DFT results

* ordered W₀.₅Mo₀.₅SSe in P3m1: LDA volume 18.1 Å³ per atom
* cubic perovskite SrTiO₃, at a pressure of 4 GPa: PBE calculated smallest direct gap 2.205 eV [observed: SrTiO3 (cubic perovskite, Pm-3m) at ambient pressure: smallest direct gap 3.75 eV]
* CoNiPBr in P3m1: PET-OMat-S (machine-learned potential) (remark: without LO-TO splitting) top optical phonon 371 cm⁻¹
* Zr₂TiN₂O in I4/mmm: vdW-DF2 density of states within about 0.2 eV of the Fermi level 0.521 states/eV per atom
* ordered ScIn₀.₅Ga₀.₅O₃ in R3, under uniaxial strain of -3% in the [0001] direction: revPBE calculated smallest direct gap 3.375 eV
* NiO₈Cl₂, sheet: PBEsol net moment 0.18 μB per atom
* Sr₂Mn₂O₅ in Pbam, magnetic ordering: ferromagnetic: PBEsol net moment 0.89 μB per atom
* GeTiO₄ in Cmmm: PBE mean electron mass 0.52 electron masses
* O3-LiCoO₂: r2SCAN calculated band gap 1.44 eV
* Hg₂GaBC₂ in P6̄m2: PBE calculated band gap 0.00 eV
* WC-type NbN, shear strain of +1.2% between the [11̄00] and [112̄0] directions: PET-OMat-S (machine-learned potential) lowest optical phonon at the zone centre (negative if imaginary) 517.9 cm⁻¹
* ordered CsPbCl₁.₅Br₁.₅ in P4̄m2, at a pressure of 4 GPa: r2SCAN mean electron mass 0.20 electron masses
* ordered Rb₀.₅Na₀.₅H in P4/mmm: PBE0 calculated smallest direct gap 3.734 eV
* CaMoO₃ in Cmcm, -3% (001) biaxial strain: PBE density of states within about 0.2 eV of the Fermi level 0.412 states/eV per atom
* W4S7Se in P3m1, -2% uniaxial strain along [11-20]: GFN1-xTB (tight binding) (remark: doubtful: it relaxed to a cell whose proportions differ from the given one's by over 8%) volume 17.0 Å³ per atom
* TiO₂ (anatase), +1.2% (001) biaxial strain: PBE (remark: without LO-TO splitting) top optical phonon 576 cm⁻¹ [observed: unstrained TiO2 (anatase, I41/amd): highest zone-centre phonon 639 cm⁻¹ (powder, Raman)]
* CsLi₂Sb in Fm3̄m: SCAN volume 28.3 Å³ per atom
* LaBiAl2O6 in I-42m, +3.6% biaxial strain in the (001) plane: PBE volume 11.6 Å³ per atom
* MgZn₂O₃ in P3m1, +3% (0001) biaxial strain: vdW-DF-C09 mean electron mass 0.20 electron masses
* cubic Mg₂Ge: AM05 longitudinal speed of sound in a polycrystal 5.960 km/s, transverse speed of sound in a polycrystal 3.740 km/s, elastic Debye temperature 440.1 K [observed: Debye temperature 363 K]
* Ag₆ZnSn in Pmm2, -1.2% (100) biaxial strain: PBEsol density of states within about 0.2 eV of the Fermi level 0.324 states/eV per atom, mean in-plane stress, positive in tension -2.257 GPa
* LaPb2TaO6 in R-3, R-3 order with 73% unlike pairs: HSE06@PBE calculated band gap 3.91 eV
* ordered TaSi₁.₅Ge₁.₅C in R3m: PBE volume 16.1 Å³ per atom
* ordered Na₀.₅Li₀.₅NbO₃ in R3, +0.75% (112̄0) biaxial strain: HSE06@PBE calculated band gap 5.03 eV
* Cs2O in R-3m, -1% biaxial strain in the (0001) plane: PET-OMat-S (machine-learned potential) volume 38.6 Å³ per atom [observed: unstrained Cs2O (R-3m): volume 33.10 Å³/atom (diffraction)]
* VCo₂PdSi₂ in P2₁/m, in the VCo₂NiSi₂ lattice: PBEsol density of states within about 0.4 eV of the Fermi level 0.810 states/eV per atom
* KBiZr₂O₆ in Amm2, at a pressure of 8 GPa: PET-OMAD-S (machine-learned potential) volume 13.5 Å³ per atom
* Sr₂TiMnO₆ in P4/mmm, -1.6% (001) biaxial strain: SCAN (remark: not the ground state) largest spin moment on one atom 2.589 μB
* L12 Fe₃Ni: EAM (force field) longitudinal speed of sound in a polycrystal 4.688 km/s, transverse speed of sound in a polycrystal 2.174 km/s, elastic Debye temperature 322.1 K
* ordered CdCl₁.₅Br₀.₅ in P6̄m2: PBE (remark: without LO-TO splitting) top optical phonon 276 cm⁻¹
* Sr₂RuSnO₆ in C2/m: PBEsol (remark: doubtful: it includes the strain energy of another functional's geometry) energy of formation -2.13 eV per atom
* NiO, sheet, +1.5% equibiaxial in-plane strain: PBEsol net moment 0.55 μB per atom